In4Te2SeS, sheet, -0.75% uniaxial strain along a shortest lattice vector; r2SCAN+rVV10; theoretical lowest direct bandgap: 1.330 eV
strontium titanate in P4mm, at 6 GPa; PBE; theoretical lowest direct bandgap: 2.283 eV; vs lab value: SrTiO3 (perovskite, Pm-3m) at ambient pressure: smallest direct gap = 3.75 eV (ellipsometry)
Mo3S2Te6W in Imm2; r2SCAN+rVV10; theoretical lowest direct bandgap: 0.634 eV
MgMoO6Pb2 in I4/m, (001) plane strained biaxially by -1%; HSE06@PBE; theoretical lowest direct bandgap: 3.576 eV
AgBa2Sb in Fm-3m, +2.25% [110]/[001] shear strain; PBE (remark: doubtful: the k-points may have missed a band edge, or a crossing of bands); theoretical lowest direct bandgap: 0.639 eV
ordered Hf0.5Zr0.5O2 in P-4m2, at 6 GPa; HSE06@PBE; theoretical lowest direct bandgap: 6.387 eV
1T-HfS2 in P-3m1, +1.5% biaxial strain in the (0001) plane; HSE06@PBE; theoretical lowest direct bandgap: 2.833 eV
Ga6PAs5 in P3m1, -1.2% biaxial strain in the (10-10) plane; PBE0@PBE; theoretical lowest direct bandgap: 1.929 eV
ordered W0.5Mo0.5O2 in P-6m2, -1% strain applied along the [1-100] axis; PBEsol; theoretical lowest direct bandgap: 1.225 eV
FeSi-type osmium monosilicide; r²SCAN; theoretical lowest direct bandgap: 0.671 eV; vs lab value: band gap = 0.34 eV (cubic FeSi type, 300 K)
CaCdMg2Se4 in Cm, (001) plane strained biaxially by +2%; PBE+D3(BJ); theoretical lowest direct bandgap: 1.857 eV
ordered Ge0.25Si0.75O2 in C2, under uniaxial strain of -1.5% in the [010] direction, other dimensions fixed; HSE06@PBE; theoretical lowest direct bandgap: 6.754 eV
HfO6Pb2Ti in P4/mmm; PBE0; theoretical lowest direct bandgap: 3.569 eV
SSe2Zn3 in Imm2; PBE; theoretical lowest direct bandgap: 1.349 eV
ordered Ge0.75Si0.25 in C2/m; HSEsol; theoretical lowest direct bandgap: 1.100 eV
O6Si2Sn in C2; PBE; theoretical lowest direct bandgap: 3.635 eV
AlInN3Y in P3m1, (0001) plane strained biaxially by -2%; GW (G₀W₀@PBE); theoretical lowest direct bandgap: 2.480 eV
hafnium oxide in P42/nmc, (100) plane strained biaxially by -3.6%; GLLB-SC; theoretical lowest direct bandgap: 7.363 eV; vs lab value: unstrained HfO2 (phase not stated): smallest direct gap = 5.9 eV
wurtzite boron nitride, under uniaxial strain of +2.4% in the [1-100] direction, other dimensions fixed; HSE06@PBE; theoretical lowest direct bandgap: 9.411 eV; vs lab value: BN (hexagonal (layered), P63/mmc): smallest direct gap = 6.42 eV (film, 300 K, photocurrent excitation spectroscopy)
calcium cyanamide in R-3m; r²SCAN; theoretical lowest direct bandgap: 4.845 eV
CdMgS4Zn2 in P3m1, -3% strain applied along the [0001] axis; GLLB-SC; theoretical lowest direct bandgap: 3.229 eV
lithium thiogallate in P-3m1; GW (G₀W₀@PBE); theoretical lowest direct bandgap: 3.126 eV; vs lab value: LiGaS2 (Pna21): band gap = 3.93 eV (300 K, optical absorption)
O6Sr2TiZr in P4/mmm; HSE03; theoretical lowest direct bandgap: 3.471 eV
indium monotelluride, two-dimensional crystal, uniaxial strain of +1% in the sheet plane, transverse to the shortest primitive vector; LDA; theoretical lowest direct bandgap: 1.217 eV
cubic strontium zirconate in Pm-3m, at 5 GPa; PBE0@PBE; theoretical lowest direct bandgap: 6.287 eV
Mg5O7Zn2 in C2/m; r2SCAN+D4; theoretical lowest direct bandgap: 4.476 eV
Al3B2N6Sc in P3m1, at 4 GPa; LDA; theoretical lowest direct bandgap: 2.962 eV
Ca2SrTi3O9 in Cmmm, at 4 GPa; LDA; theoretical lowest direct bandgap: 2.254 eV
FMgPZn in P-6m2; PBE+D3; theoretical lowest direct bandgap: 0.324 eV
ordered SnSe0.5S1.5, two-dimensional crystal, in-plane strain: +1.5%, biaxial; PBE; theoretical lowest direct bandgap: 1.301 eV
zirconium silicate in Cmc21; HSE06@PBE; theoretical lowest direct bandgap: 6.486 eV
ordered Al0.5Ga0.5Sb in P-4m2; HSE06@PBE; theoretical lowest direct bandgap: 1.274 eV